Simulation summary

Al6AsP2Sb3 [Cm], +1.6% uniaxial strain along [001]
functional: PET-OMAD-S (machine-learned potential)
volume: 25.1 Å³/atom

Zr3GeO8 [P2/m]
functional: rev-vdW-DF2
mean electron effective mass: 0.59 m_e

orthorhombic HfZr2SiO8 [No. 47]
functional: MACE-MPA-0 (machine-learned potential)
volume: 11.9 Å³/atom

rhombohedral GaAl4P4As [No. 160]
functional: DFT (PBEsol)
lowest optical phonon at the zone centre (negative if imaginary): 55.81 cm⁻¹
mean electronic relative permittivity: 8.998
long-wavelength refractive index (mean over directions): 3.000
birefringence (extraordinary less ordinary index): -0.009

orthorhombic HfV3O8 [No. 47]
functional: DFT (PBEsol)
lattice constant a: 2.944 Å
lattice constant b: 6.507 Å
lattice constant c: 6.526 Å
density: 6.101 g/cm³
mean distance to the nearest neighbour: 1.927 Å

SnSeTe, sheet
functional: DFT (PBEsol)
mean distance to the nearest neighbour: 2.693 Å
height between the outermost atoms: 5.505 Å
lattice constant a: 3.902 Å
lattice constant b: 6.047 Å
mean distance from the Sn site to its 6 nearest neighbours: 2.883 Å

rhombohedral Co3Mn2S2 [No. 166]
functional: DFT (PBE)
calculated band gap: 0.00 eV

VW3 [Cmmm], +0.5% biaxial strain in the (001) plane
functional: DFT (r2SCAN)
calculated band gap: 0.00 eV

CsCl-type rhodium aluminide
functional: revPBE
elastic constant C44: 105.8 GPa
Poisson's ratio (Hill average): 0.297
longitudinal speed of sound in a polycrystal: 6.244 km/s
transverse speed of sound in a polycrystal: 3.358 km/s
elastic Debye temperature: 466.4 K

tetragonal HfVNiSi2 [No. 119]
functional: DFT-LDA
density of states within about 0.2 eV of the Fermi level: 0.968 states/eV per atom

wurtzite cadmium telluride [No. 186], wurtzite input cell
functional: Stillinger-Weber (force field)
shear modulus (Hill average): 15.35 GPa
Young's modulus (Hill average): 38.93 GPa
elastic constant C11: 49.44 GPa
elastic constant C12: 18.43 GPa
elastic constant C13: 16.21 GPa
elastic constant C33: 51.68 GPa
measured: CdTe (F-43m): shear modulus 14.2 GPa; CdTe (cubic, F-43m): Young's modulus 36.52 GPa

tetragonal SnPbO2 [No. 129]
functional: DFT-LDA
volume: 17.8 Å³/atom

monoclinic SnGe7C4 [No. 8]
functional: DFT-LDA
density of states within about 0.4 eV of the Fermi level: 0.124 states/eV per atom

rhombohedral Cs6OCl4 [No. 167]
functional: hybrid DFT (HSE06)
calculated smallest direct gap: 3.084 eV

cubic lutetium dihydride, (001)-plane biaxial strain: -1%
functional: rSCAN
density of states within about 0.2 eV of the Fermi level: 0.180 states/eV per atom
mean Fermi velocity: 7.698 10⁵ m/s

cubic indium suboxide (In2O) [No. 224]
functional: AM05
volume: 22.0 Å³/atom

Nb3Sn [Pm-3m], at 3 GPa
functional: DFT (PBE)
volume: 18.5 Å³/atom
measured: Nb3Sn (Pm-3n) at ambient pressure: volume 18.42 Å³/atom (diffraction)

monoclinic GeSi5C5Sn [No. 8], +1.2% shear deformation between [100] and [010]
functional: PET-MAD-S 1.6 (machine-learned potential)
energy relative to the unstrained cell: 0.584 meV/atom
shear stress: 1.260 GPa

Hf2TiVN4 [P4mm]
functional: DFT-LDA
remark: doubtful: it includes the strain energy of another functional's geometry
formation energy: -1.93 eV/atom

Ga2B2AsSb3 [Pm]
functional: DFT (PBEsol)
density: 5.801 g/cm³
mean distance to the nearest neighbour: 2.285 Å
lattice constant a: 6.543 Å
lattice constant b: 3.895 Å
lattice constant c: 6.754 Å
β of the conventional cell: 90.05 °

Ge [P43212]
functional: GFN1-xTB (tight binding)
shear modulus (Hill average): 38.20 GPa
Young's modulus (Hill average): 94.24 GPa
energy relative to the P63/mmc structure: 145.6 meV/atom
Poisson's ratio (Hill average): 0.234
Vickers hardness (empirical estimate): 5.768 GPa
measured: Ge (Fd-3m): shear modulus 55 GPa (polycrystal, 298 K), Young's modulus 133 GPa (polycrystal, 298 K), microindentation hardness 800 kgf/mm² (single crystal); Ge (diamond, Fd-3m): Poisson's ratio 0.27 (300 K)

orthorhombic copper(I) telluride (Cu2Te) [No. 63]
functional: revPBE
remark: doubtful: it includes the strain energy of another functional's geometry
formation energy: 0.08 eV/atom
measured: Cu2Te (hexagonal, P6/mmm): formation enthalpy -41.8 kJ/mol (298 K)

tetragonal Al2PSb [No. 115]
functional: MACE-MPA-0+D3(BJ) (machine-learned potential)
lowest optical phonon at the zone centre (negative if imaginary): 100.3 cm⁻¹

ZnAl [Cmmm]
functional: DFT-LDA
formation energy: 0.09 eV/atom